{"formula": "Pb4Sn4Se2Te5S", "sg": "C2/m", "xc": "CAM-B3LYP", "calculated band-gap energy [eV]": 2.36}
{"formula": "orthorhombic PtSi", "sg": "Pnma", "xc": "DFT-r2SCAN", "E_form [eV atom⁻¹]": -0.69, "measured": "formation enthalpy = -120 kJ/mol (298.15 K)"}
{"formula": "BaAuSn", "case": "slab cut parallel to the (11-20) plane, approx. thickness 12 Å, Pb instead of the outermost Sn", "xc": "DFT-PBEsol", "density of states N(E) averaged over approximately EF ± 0.2 eV [states/eV per atom]": 0.600}
{"formula": "KRhSe2(11-20) surface", "sg": "P-3m1", "case": "9.6 Å thick", "xc": "TASK", "VBM depth below vacuum [eV]": 3.33}
{"formula": "NbV2", "sg": "Fd-3m", "case": "W-on-Nb substitution, site fraction 1/8", "xc": "MS-B86bl", "remark": "doubtful: it includes the strain energy of another functional's geometry", "ΔE_sub [eV]": -0.06}
{"formula": "ScRhGaAl4", "sg": "P4/mmm", "case": "In-on-Al substitution, site fraction 1/16", "xc": "DFT-HSE06", "ΔE_sub [eV]": 0.71}
{"formula": "La8P4SeS2", "sg": "C2/m", "xc": "rev-vdW-DF2", "remark": "doubtful: it includes the strain energy of another functional's geometry", "E_form [eV atom⁻¹]": -1.78}
{"formula": "NaZn2GaO4", "sg": "I-42m", "xc": "DFT-PBEsol", "Debye temperature from elastic wave velocities [K]": 388.2}
{"formula": "YTaN2O", "sg": "Pmc21", "xc": "LAK", "V/N [Å³/atom]": 13.4}
{"formula": "TiNi2Cu", "sg": "P4/mmm", "case": "neutral Ti on the Ni site, 32 atoms/cell", "xc": "r2SCAN+rVV10", "density of states N(E) averaged over approximately EF ± 0.4 eV [states/eV per atom]": 0.519, "spin polarisation of the electronic states near the Fermi level [%]": 12.35, "total magnetic moment per cell [Bohr magnetons]": 3.321, "maximum site-projected spin moment [Bohr magnetons]": 1.038}
{"formula": "β-As2Te3", "sg": "R-3m", "case": "Lu substituting for Te (3-fold site), 1 in 21", "xc": "r2SCAN+D3(BJ)", "ΔE_sub [eV]": -1.75}
{"formula": "Sc3Sn4Si", "sg": "P-6", "xc": "OFR2", "remark": "doubtful: it includes the strain energy of another functional's geometry", "mixing energy relative to Sc3Si5 and Sc3Sn5 in the P-62m structure [meV atom⁻¹]": 21.67}
{"formula": "MoAl4", "sg": "Cm", "case": "Zn-on-Al substitution (site 1 of 7), site fraction 1/24", "xc": "WC", "remark": "doubtful: it includes the strain energy of another functional's geometry", "ΔE_sub [eV]": 0.74}
{"formula": "MoPd8", "sg": "I4/mmm", "xc": "PET-OMAD-S (machine-learned potential)", "E_form [eV atom⁻¹]": -0.12}
{"formula": "MgPb2SSe2(100) surface", "sg": "Imm2", "case": "4.1 Å thick", "xc": "DFT-HSE06", "calculated minimum vertical band gap [eV]": 2.670}
{"formula": "TiRh7", "sg": "Fm-3m", "case": "Mg-on-Ti substitution, site fraction 1/4", "xc": "r2SCAN+SOC", "density of states N(E) averaged over approximately EF ± 0.4 eV [states/eV per atom]": 0.961}
{"formula": "La3Si2N3O4", "sg": "I-4m2", "case": "neutral vacancy on the N sublattice (site 1 of 2), 48-atom cell, μi = μi(pure element)", "xc": "DFT-HSE06", "remark": "doubtful: it includes the strain energy of another functional's geometry", "defect formation enthalpy ΔHf [eV]": 3.25}
{"formula": "La2IrPt3Ga4", "sg": "C222", "case": "In substituting for Ga (site 3 of 3), 1 in 12", "xc": "rMS-RPBEl", "density of states N(E) averaged over approximately EF ± 0.4 eV [states/eV per atom]": 0.563}
{"formula": "Nb3Ni", "sg": "Pm-3n", "xc": "SOGGA", "V/N [Å³/atom]": 15.8}
{"formula": "Zr4RhGe(100) surface", "sg": "I422", "case": "6.5 Å thick", "xc": "DFT-r2SCAN", "average distance from each atom to its closest neighbor [angstrom]": 2.686, "geometric slab thickness excluding atomic radii [angstrom]": 4.835, "minimum atomic pair distance r_min [angstrom]": 2.590}
{"formula": "RbAu2PSe4(010) surface", "sg": "I222", "case": "12.0 Å thick", "xc": "DFT-HSE06", "conduction band minimum below the vacuum level [eV]": 3.21}
{"formula": "Ta2VMoC2", "sg": "P3m1", "case": "neutral vanadium on the Mo site, 24-atom cell, μi = μi(pure element)", "xc": "PET-OMat-S (machine-learned potential)", "defect formation enthalpy ΔHf [eV]": -0.29}
{"formula": "Zn3N2", "sg": "Ia-3", "case": "Al-on-Zn substitution, site fraction 1/24", "xc": "BEEF-vdW", "remark": "doubtful: it includes the strain energy of another functional's geometry", "ΔE_sub [eV]": -1.96}
{"formula": "Ca3Au2AgIn3", "sg": "P-62m", "xc": "PET-OMat-S (machine-learned potential)", "V/N [Å³/atom]": 24.5}